Benchmark for C5H6BiCl4N (Cc)

Volume: calculated: r2SCAN+rVV10 15.11 Å³/atom | experiment: 15.42 Å³/atom (298 K, diffraction)